Calculated properties

| compound | symmetry | case | theory | remark | ε(0) | experiment |
|---|---|---|---|---|---|---|
| rhombohedral Mg₂Cd₂SeTe₃ | R3m | - | PBEsol | doubtful | 9.7 | - |
| rhombohedral TlCsO₂ | R3m | - | SOGGA | doubtful | 15.5 | - |
| triclinic Bi₅SbWO₁₂ | P1 | +3% biaxial strain parallel to (010) | r2SCAN | - | 37.8 | - |
| LaPO4 | I41/a | - | r2SCAN | - | 15.9 | LaPO4 (P21/c): static permittivity = 10.4 (polycrystal, microwave resonance) |
| orthorhombic Cd₂ZnBeSeTe₃ | Amm2 | - | PBEsol | doubtful | 11.2 | - |
| Cd2Zn4Se4STe | P1 | on the lattice of Mg2Zn4Se4STe | PBEsol | doubtful | 10.2 | - |
| wurtzite-derived Zn₂PN₃ | - | under uniaxial strain of +2% in the [100] direction | r2SCAN | - | 10.7 | - |
| LaNbS4 | P2/c | - | PBEsol | doubtful | 23.2 | - |
| rhombohedral NbCsO₃ | R3m | - | r2SCAN | - | 10.8 | - |
| rhombohedral SnAl₂CaO₆ | R3 | - | r2SCAN | - | 11.9 | - |
| rhombohedral NaCsH₂ | R3m | - | r2SCAN | doubtful: two programs disagree under PBEsol | 13.9 | - |
| Mg3HgS4 | P-43m | +2% biaxial strain in the (110) plane | r2SCAN | - | 8.8 | - |
| orthorhombic CN | Pnnm | - | r2SCAN | - | 6.5 | - |
| orthorhombic Al₂SrO₄ | Pnma | fixed CaAl₂O₄ cell | r²SCAN+D3(BJ) | - | 9.6 | - |
| cubic ZnTe | - | +1.5% shear deformation between [001] and [110] | PBEsol | doubtful | 11.4 | unstrained ZnTe (zincblende, F-43m): static permittivity = 10.3 |
| Ba2SnO4 | Pbam | - | PBEsol | - | 15.8 | - |
| alpha-Mg₂C₃ | - | +4.5% shear deformation between [001] and [010] | PBEsol | - | 10.7 | - |
| Mg2CdZnO4 | I-42m | - | PBEsol | - | 8.1 | - |
| monoclinic Zn₄Be₂S₂TeSe₃ | C2 | - | r2SCAN | - | 9.3 | - |
| Li6PO5I | F-43m | - | PBEsol | - | 7.9 | - |
| tetragonal BeTe | P4₂/mnm | [110] axis strained by +2%, remaining dimensions unchanged | r2SCAN | - | 8.0 | - |
| MgSiO3 post-perovskite | Cmcm | +1% uniaxial strain along [010] | r²SCAN+D4 | - | 14.1 | unstrained MgSiO3 (enstatite, Pbca): static permittivity = 8.23 |
| rhombohedral ZnS | R3m | fixed ZnSe cell | r2SCAN | - | 11.1 | unstrained ZnS (phase not stated): static permittivity = 8.32 (298 K, eps11, clamped, at 10 kHz) |
| monoclinic MgSrBaP₂ | Cm | - | r2SCAN | - | 15.2 | - |
| tetragonal BiMgBaF | P4/nmm | - | r²SCAN+D3(BJ) | - | 14.8 | - |
| zircon-type LuVO4 | I41/amd | +1% uniaxial strain along [110] | r2SCAN | - | 11.6 | - |
| rhombohedral ScAsS₃ | R3c | - | r2SCAN | - | 14.0 | - |
| monoclinic SrCs₂Ge₂Se₂S₂ | C2/m | - | PBEsol | doubtful | 15.9 | - |
| orthorhombic SrRa₂Se₃ | Immm | - | PBEsol | - | 14.4 | - |
| orthorhombic Rb₂TeS₂ | Cmc2₁ | (001) biaxial strain, ε∥ = +3%, ε⊥ = 0 | r2SCAN | - | 8.9 | - |
| tetragonal Ca₃AsClBr₂ | P4/mmm | - | r2SCAN | - | 10.2 | - |
| K2LiAlH6 | Fm-3m | at 4.5 GPa | PBEsol | - | 7.6 | - |